Simulation summary

We ran r2SCAN meta-GGA on LiCdInTeSe2 (space group P1) and found that its incompressibility is 34 GPa. When Ni substituting for Ir in Hf2MnIr (space group Fm-3m) (1 in 8) is calculated with HSE06 hybrid DFT (remark: doubtful: it includes the strain energy of another functional's geometry), the energy of substitution is 1.76 eV. When substitutional manganese on the nickel site in B2 nickel monoaluminide (space group Pm-3m, cubic) (1 out of 16) is calculated with MACE-MPA-0 (machine-learned potential), the energy of substitution is 0.98 eV. When substitutional arsenic on the phosphorus site in P2SSc6Te3 (space group P-1, triclinic) (1 out of 6) is calculated with DFT (PBEsol), the D(E) averaged from about 0.4 eV below to about 0.4 eV above E_F is 0.443 states/eV per atom. When Cu5In2PdSbSn (space group Pm, monoclinic) is calculated with DFT (PBEsol), the volume per atom is 17.0 A^3/atom. We ran r2SCAN meta-GGA on a neutral Te vacancy (next to 2 Bi, 3 Na and 1 Sb) in Na2BiSbTe4 (space group P2/m) (32-atom cell, from the pure elements) and found that its formation enthalpy is 2.02 eV. We ran DFT (PBEsol) on a neutral silver-site vacancy (site 1 of 3) in Ag5Pt3 (space group P4/mmm, tetragonal) (Pt-rich environment, 32 atoms per supercell) and found that its formation enthalpy is 0.90 eV. We ran r2SCAN+D3(BJ)-ATM+SOC on a (110) slab of AlCuGe (space group F-43m, cubic) (film thickness 10.1 Å) and found that its work function φ is 4.68 eV. When an atomically thin sheet of I6InRu (space group C2, monoclinic) (1L) is calculated with r2SCAN+D3(BJ), the computed energy band gap is 0.00 eV. When Cs2F6GaRb (space group Fm-3m, cubic) is calculated with HSE06 hybrid DFT, the a-axis lattice constant is 9.237 angstrom, the crystal density is 4.509 g/cm³, the mean nearest-neighbour (NN) spacing is 2.265 angstrom and the minimum distance between any two atoms is 1.908 angstrom. When it is measured, a = 9.129 Å (cubic Fm-3m). We ran DFT (PBEsol) on CuGaS2 (copper gallium sulfide) (space group Fdd2, orthorhombic) (remark: doubtful: it relaxed to a cell whose proportions differ from the given one's by over 8%) and found that its volume per atom is 18.6 A^3/atom. As measured, CuGaS2 (I-42d) has a volume of 18.75 Å³/atom (diffraction). When a neutral strontium-on-zinc antisite defect in PtSrZn (space group P4/nmm, tetragonal) (24 atoms/cell) is calculated with DFT (PBEsol), the D(E) averaged from about 0.4 eV below to about 0.4 eV above E_F is 0.372 states/eV per atom. When Ba4Ge2O (space group P2_1/m, monoclinic) is calculated with HSE12s, the D(E) averaged from about 0.4 eV below to about 0.4 eV above E_F is 0.247 states/eV per atom. When SbTe5 (space group P2/m, monoclinic) is calculated with r2SCAN meta-GGA, the a-axis lattice constant is 5.861 angstrom, the b is 4.256 angstrom and the lattice parameter c is 8.084 angstrom. We ran DFT (PBEsol) on a (010) slab of CuRh5Y6 (space group Cmmm, orthorhombic) (film thickness 21.5 Å) and found that its computed energy band gap is 0.00 eV. When a sheet of SrBi2O4 (space group R-3m) (2 layers) is calculated with r2SCAN+D3(BJ), the energy of cleavage is 0.33 J/m^2. When substitutional selenium on the arsenic site in Al3AsInN3 (space group Pm, monoclinic) (1 out of 4) is calculated with mTASK, the D(E) averaged from about 0.4 eV below to about 0.4 eV above E_F is 0.084 states/eV per atom. When a neutral gold-on-calcium antisite defect in Au2BaCa (space group Fm-3m, cubic) (32 atoms/cell) is calculated with DFT (PBEsol), the D(E) averaged from about 0.4 eV below to about 0.4 eV above E_F is 0.580 states/eV per atom. When substitutional sulfur on the phosphorus site (site 4 of 4) in Al6AsP4Sb (space group Pm, monoclinic) (1 out of 16) is calculated with r2SCAN meta-GGA, the a-axis lattice constant is 6.887 angstrom, the b is 3.971 angstrom, the lattice parameter c is 9.728 angstrom, the mean dopant-site bond length (CN = 4) is 2.458 angstrom and the relative change in volume per atom is -0.320 %. We ran r2SCAN meta-GGA on a (11-20) slab of As2AuLaZn (space group P3m1, trigonal) (film thickness 8.6 Å) and found that its computed energy band gap is 0.78 eV. We ran WC on the (100) surface of La2Sb (space group I4/mmm) (4.6 Å film) and found that its surface energy is 1.02 J/m^2. When a (0001) slab of TiZn6 (space group R-3m, rhombohedral) (film thickness 20.7 Å) is calculated with HSE06 hybrid DFT, the D(E) averaged from about 0.2 eV below to about 0.2 eV above E_F is 0.352 states/eV per atom. We ran BEEF-vdW on a neutral germanium-on-calcium antisite defect in Ca2Ge3Pd4Si (space group P-4m2, tetragonal) (30-atom supercell, referenced to the pure elements) (remark: doubtful: it includes the strain energy of another functional's geometry) and found that its formation enthalpy is 2.90 eV. When a (010) slab of BaSeTe (space group Imm2, orthorhombic) (film thickness 11.0 Å) is calculated with DFT (PBEsol), the surface energy is 0.40 J/m^2.